formula	space group	case	method	remark	result	expt.
monoclinic KRbAs2F8	C2	-	DFT (PBEsol)	-	energy of formation -2.41 eV/atom	-
monoclinic MnCaTe2O8	C2/m	-	DFT (PBEsol)	-	energy of formation -1.41 eV/atom	-
orthorhombic sulphur	Cmcm	at 6 GPa	rVV10	-	lowest optical phonon at the zone centre (negative if imaginary) 97.83 cm⁻¹	-
rhombohedral Cs2SN2	R-3m	-	DFT (PBEsol)	-	calculated smallest direct gap 1.266 eV	-
tetragonal Zn3HfAg2	P4/mmm	at the lattice parameters of Mg2HfZn3	MS2	-	calculated band gap 0.00 eV	-
tetragonal ZnRuNbHf	I4/mmm	-	HSE06 hybrid DFT	-	density of states within about 0.2 eV of the Fermi level 0.459 states/eV per atom	-
tetragonal NiPdIn2	P4/mmm	+2.25% shear, axes [001] and [100]	DFT-LDA	-	lowest optical phonon at the zone centre (negative if imaginary) 45.05 cm⁻¹	-
LiVI3	P63/mmc	-	B3LYP	not the ground state	net moment 0.60 μB/atom	-
hexagonal Ag5Ti	P-62m	-	PET-OMAD-S (machine-learned potential)	without LO-TO splitting	top optical phonon 206 cm-1	-
trigonal B3N2P	P3m1	-	GFN1-xTB (tight binding)	-	volume 7.8 Å³/atom	-
ZrNbMoRu	F-43m	-	DFT (PBEsol)	-	elastic Debye temperature 396.8 K	-
rhombohedral Si3Ge5	R3m	-	HSE06 hybrid DFT	-	calculated smallest direct gap 1.185 eV	-
Si	Ia-3	+3.6% shear strain between [001] and [110]	MACE-MPA-0 (machine-learned potential)	-	energy relative to the unstrained cell 3.911 meV/atom; shear stress 1.867 GPa	-
TaZrCrRu	P4mm	on the lattice of TaNbCrRu	DFT (PBEsol)	-	net moment 0.10 μB/atom	-
IrPt	P4/mmm	-	DFT-LDA	-	density of states within about 0.2 eV of the Fermi level 1.438 states/eV per atom	-
tetragonal Sr3BN3	P4/mmm	-	HSE06 hybrid DFT	-	calculated smallest direct gap 1.371 eV	-
BaSr5Ni2O8	C2	-	r²SCAN+rVV10	-	volume 15.7 Å³/atom	-
W8Al3C	P422	-	PET-OMat-S (machine-learned potential)	-	volume 14.6 Å³/atom	-
VRh3	Pm-3m	-	HISS	-	lowest optical phonon at the zone centre (negative if imaginary) 136.1 cm⁻¹	-
hexagonal V3N	P6_322	at the lattice parameters of Fe3N	HSE06 hybrid DFT	without LO-TO splitting	top optical phonon 692 cm-1	-
orthorhombic CaBa2Na3P2Sb	Amm2	-	HSE06 hybrid DFT	-	calculated band gap 1.60 eV	-
tetragonal RhRu2	I4/mmm	-	DFT-LDA	-	density of states within about 0.2 eV of the Fermi level 0.987 states/eV per atom; mean Fermi velocity 5.274 10⁵ m/s	-
tetragonal NiFePt2Ca4N2	I4/mmm	-1.6% equibiaxial strain in (001)	EV93	-	density of states within about 0.2 eV of the Fermi level 0.341 states/eV per atom; spin polarisation near the Fermi level 31.36 %; largest spin moment on one atom 2.240 μB	-
CrB-type NbB	Cmcm	+1.5% biaxial strain in the (010) plane	OFR2	-	volume 11.6 Å³/atom	unstrained NbB (Cmcm): volume 11.39 Å³/atom (diffraction)
cubic Mg4SSe3	Pm-3m	-	DFT (PBEsol)	without LO-TO splitting	top optical phonon 243 cm-1	-
tetragonal Zn2HgMgSe4	P-4m2	-4.5% equibiaxial strain in (001)	WC	-	lowest optical phonon at the zone centre (negative if imaginary) 12.70 cm⁻¹	-
trigonal Pb2Cu2ScCa	P-3m1	-	MACE-MPA-0 (machine-learned potential)	-	lowest optical phonon at the zone centre (negative if imaginary) 54.01 cm⁻¹	-
Cs2WO4	I-42m	-	HSE06+BSE	-	binding energy of the lowest direct exciton 2.652 eV; energy of the lowest bright exciton 3.243 eV; refractive index at 589 nm with excitons 1.573	-
rhombohedral Ge4S7Te	R3m	-	DFT (PBEsol)	-	density 4.429 g/cm³; mean distance to the nearest neighbour 2.438 Å; lattice constant a 7.071 Å; lattice constant c 16.69 Å; mean distance from the Ge site to its first shell of neighbours 2.428 Å	-
Ca6Se3O2	C2/m	+1% biaxial strain in the (001) plane, other dimensions held	r2SCAN meta-GGA	-	lowest optical phonon at the zone centre (negative if imaginary) 47.99 cm⁻¹	-
NaCl-type gallium(II) telluride	-	[111] axis strained uniaxially by -1%	PET-OMat-S (machine-learned potential)	-	volume 25.8 Å³/atom	unstrained GaTe (C2/m): volume 29.94 Å³/atom (diffraction)
rhombohedral lanthanum scandate	R-3	-	DFT (PBEsol)	-	volume 14.1 Å³/atom	LaScO3 (Pnma): volume 13.31 Å³/atom (diffraction)